compound & space group & system & theory & remark & computed smallest valence-to-conduction band gap at the same k-point [eV] & experimental value \\
\hline
B20 RuGe & - & - & evGW@r²SCAN & doubtful & 0.461 & band gap = 0.15 eV (B20 cubic, ceramic, electrical resistivity) \\
Au2 Cl2 Cs1 F4 Rb1 & Cm, No. 8 & - & GGA-PBEsol & doubtful & 1.317 & - \\
strontium sulfide (SrS$_3$) & P$\bar{4}$2$_1$m, No. 113 & - & PBEsol+D3 & - & 1.510 & - \\
rock-salt CdS & Fm-3m & -0.5% uniaxial strain along [110] & GW (G0W0@r²SCAN) & - & 2.751 & unstrained CdS (wurtzite, P63mc): band gap = 2.53 eV (300 K) \\